Simulation summary

r2SCAN meta-GGA gives TlMnP₃O₉ (space group Pnma) a maximum atomic magnetic moment μ_max of 4.22 Bohr magnetons, a saturation magnetic polarisation J_s of 0.00 T and an energy advantage of parallel spin alignment over the best alternative arrangement of -1 meV per magnetic atom. DD-RSH-CAM with spin-orbit coupling predicts that KTl₃Cl₄ (potassium thallium chloride) (space group Im3̄m) has a theoretical E_g^dir − E_g (DD-RSH-CAM) of 0.00 eV. r²SCAN+U predicts that Na₂CoSi₄O₁₀ (space group P1̄) (remark: the magnetic order is undecided) has a net magnetic moment μ of 0.2 μ_B/atom. r²SCAN+rVV10 predicts that Cs2IrCl6 (space group I4/mmm) has a density ρ of 4.30 g cm⁻³, an energy above the convex hull of competing phases of -103 meV/atom and a cohesive energy per atom of 3.45 eV/atom. HSEsol gives KCaInSb₂ (potassium calcium indium antimonide) (space group I4̄m2) a theoretical electronic band gap of 0.4 eV. DFT (PBE) predicts that B1 ScSb has a volume of 26 A^3/atom. Experiment gives it a volume of 24.87 Å³/atom (diffraction). r²SCAN+U predicts that Sr₆Mn₃O₁₁ (strontium manganese oxide) (space group Immm) has a volume of 14 A^3/atom. r²SCAN+D4 gives P2NBr7 (space group C2) a density ρ of 3.29 g cm⁻³ and an energy above the convex hull of competing phases of 28 meV/atom. DFT (PBE) gives intermetallic Y₂Os₃Ir (space group P6₃/mmc) an incompressibility of 207 GPa. r²SCAN+U gives Fr2RbMnO4 (space group P21/m) an energy required to liberate one O₂ molecule of 5.91 eV per molecule and a mass of O₂ liberated in step 1 per unit mass of starting material of 2.5 %. r2SCAN meta-GGA predicts that intermetallic CaAgBi (space group P6₃mc) has a net magnetic moment μ of 0.0 μ_B/atom. r2SCAN meta-GGA predicts that Cu₃TaTe₃S (space group R3m) has a net magnetic moment μ of 0.0 μ_B/atom. r²SCAN+rVV10 predicts that TlAlCr₂O₈ (thallium aluminum chromium oxide) (space group C2/m) has a net magnetic moment μ of 0.0 μ_B/atom. r²SCAN+U predicts that Na3FeO4 (space group C2/c) has a formation energy from the elements of -1.5 eV/atom. r2SCAN meta-GGA predicts that Tl₂CuNiCl₆ (thallium copper nickel chloride) (space group P4/mmm) has a density ρ of 5.45 g cm⁻³, an energy above the convex hull of competing phases of 41 meV/atom, a cohesive energy per atom of 3.05 eV/atom and a total DOS at the Fermi energy of 0.15 per eV per atom. r²SCAN+rVV10 predicts that CuInP₂Se₆ (space group P3̄1c) has a net magnetic moment μ of 0.0 μ_B/atom. r²SCAN+U gives KCrVF6 (space group P63mc) a density ρ of 3.06 g cm⁻³. r2SCAN meta-GGA gives MnAs (manganese arsenide) (space group P6₃/mmc) a net magnetic moment μ of 2.0 μ_B/atom. In experiments on MnAs (NiAs type, P63/mmc), the saturation moment per atom is 1.7 μB (0 K). DFT (PBE) predicts that intermetallic YHg₂ (space group P6/mmm) has an incompressibility of 64 GPa. r²SCAN+rVV10 gives Ta2S4I (space group P-3m1) a maximum atomic magnetic moment μ_max of 0.30 Bohr magnetons, a saturation magnetic polarisation J_s of 0.10 T, an absolute spin polarisation at the Fermi level of 43 % and an energy advantage of parallel spin alignment over the best alternative arrangement of 0.0 meV per magnetic atom. DFT (PBE) gives BiCdO₂Cl (space group P2₁/m) a density ρ of 6.20 g cm⁻³, an energy above the convex hull of competing phases of -44 meV/atom and a cohesive energy per atom of 3.40 eV/atom. r²SCAN+rVV10 gives tetragonal Rb₂TeI₆ a density ρ of 4.59 g cm⁻³, an energy above the convex hull of competing phases of -54 meV/atom and a cohesive energy per atom of 2.32 eV/atom. DD-r²SCANH with spin-orbit coupling predicts that K3CuC4 (space group Ibam) has a theoretical electronic band gap of 5.6 eV. r²SCAN+U predicts that Li₃Co₅O₁₀ (lithium cobalt oxide) (space group C2/c) has a formation energy from the elements of -1.4 eV/atom.